Calculated properties

Calculations on RuO4 [C2/c] with MACE-MPA-0+D3(BJ) (machine-learned potential) yield a mean atomic volume of 15 Å^3/atom.
Calculations on famatinite Cu3SbS4 [I-42m] with vdW-DF3-opt1 yield a mean atomic volume of 19 Å^3/atom. When it is measured, the volume is 19.55 Å³/atom (diffraction).
With r2SCAN meta-GGA, we obtain for tetragonal Mg3Ag2In [P4/mmm] a mean atomic volume of 20 Å^3/atom.
With r²SCAN+D3(BJ), we obtain for SiC [Cmmm] (+0.8% biaxial strain in the (001) plane) a mean atomic volume of 15 Å^3/atom. In the lab, unstrained SiC (R3m) shows a volume of 10.36 Å³/atom (diffraction).
With GFN1-xTB (tight binding), we obtain for In4NPAs2 [P3m1] (-1.5% biaxial strain in the (10-10) plane) a mean atomic volume of 24 Å^3/atom.
Calculations on Ba3InO5 [I4/mcm] with MACE-MPA-0 (machine-learned potential) yield a mean atomic volume of 19 Å^3/atom.
With r2SCAN meta-GGA, we obtain for orthorhombic BaCa2F6 [Immm] a mean atomic volume of 15 Å^3/atom.
With HSE06 hybrid DFT, we obtain for trigonal Hf2Ti2P [P-3m1] a mean atomic volume of 19 Å^3/atom.
Calculations on Mg4TeSe3 [Pm-3m] with BLYP+D3(BJ) yield a mean atomic volume of 21 Å^3/atom.
With DFT (PBEsol), we obtain for orthorhombic PdAgO2 [Pmna] a mean atomic volume of 13 Å^3/atom.
Calculations on hexagonal Ti2AgCuAl2 [P-6m2] with HSE06 hybrid DFT yield a mean atomic volume of 16 Å^3/atom.
Calculations on KCdP [P63/mmc] with PBEsol+D3(BJ) yield a mean atomic volume of 25 Å^3/atom.
Calculations on monoclinic Zr4VCr3Ge4 [C2/m] with SevenNet-0 (machine-learned potential) yield a mean atomic volume of 17 Å^3/atom.
With PET-OMAD-S (machine-learned potential), we obtain for rhombohedral Li3WO3F3 [R3] a mean atomic volume of 10 Å^3/atom.
With DFT-LDA, we obtain for triclinic CsVOBrCl3 [P1] (biaxial ε_∥ = -2%, (100) plane) a mean atomic volume of 25 Å^3/atom.
Calculations on orthorhombic Si3GeSn2 [Imm2] with r2SCAN meta-GGA yield a mean atomic volume of 25 Å^3/atom.
Calculations on TlHgFCl2 [P21/m] with rev-vdW-DF2 yield a mean atomic volume of 26 Å^3/atom.
With r2SCAN meta-GGA, we obtain for tetragonal LaTaN2Se [P4mm] a mean atomic volume of 19 Å^3/atom.
Calculations on Ti6Ga2N [P-3m1] with DFT-LDA yield a mean atomic volume of 14 Å^3/atom.
Calculations on monoclinic In2Al4Se5S [Cm] with rVV10 yield a mean atomic volume of 27 Å^3/atom.
With Stillinger-Weber (force field), we obtain for orthorhombic Zn3Se2Te [Imm2] (biaxial ε_∥ = +1.5%, (001) plane) a mean atomic volume of 25 Å^3/atom.
With SevenNet-0 (machine-learned potential), we obtain for hexagonal AgLaSn [P6_3/mmc] a mean atomic volume of 27 Å^3/atom.
Calculations on monoclinic BaTeO3 [P2_1/m] with r2SCAN meta-GGA yield a mean atomic volume of 19 Å^3/atom. In experiments on it, the volume is 18.76 Å³/atom (diffraction).
With HSE03, we obtain for hexagonal YRh [P6_3/mmc] a mean atomic volume of 22 Å^3/atom. When YRh (Pm-3m) is measured, the volume is 19.77 Å³/atom (diffraction).
With PET-OMAD-S (machine-learned potential), we obtain for Y2C [P63/mmc] a mean atomic volume of 23 Å^3/atom. Experiment gives Y2C (R-3m) a volume of 22.71 Å³/atom (diffraction).
With DFT (PBEsol), we obtain for tetragonal MgRu2Al3 [P4/mmm] a mean atomic volume of 15 Å^3/atom.
With DFT (PBEsol), we obtain for CuAsTe [P-3m1] a mean atomic volume of 24 Å^3/atom.
With r2SCAN meta-GGA, we obtain for rhombohedral LaZnAsO [R-3m] a mean atomic volume of 19 Å^3/atom.
Calculations on cubic Sc4CuRu3 [Im-3m] with PET-OMAD-S (machine-learned potential) yield a mean atomic volume of 16 Å^3/atom.
Calculations on MgTe [R3m] (at 1.5 GPa) with DFT-LDA yield a mean atomic volume of 31 Å^3/atom. Experiment gives MgTe (P63mc) at ambient pressure a volume of 32.42 Å³/atom (diffraction).
With HISS+SOC, we obtain for stannite Cu2ZnSiTe4 [I-42m] (+2.4% biaxial strain in the (100) plane) a mean atomic volume of 27 Å^3/atom.
Calculations on rhombohedral MgCrF6 [R-3] with r2SCAN meta-GGA yield a mean atomic volume of 12 Å^3/atom. When it is measured, the volume is 12.29 Å³/atom (diffraction).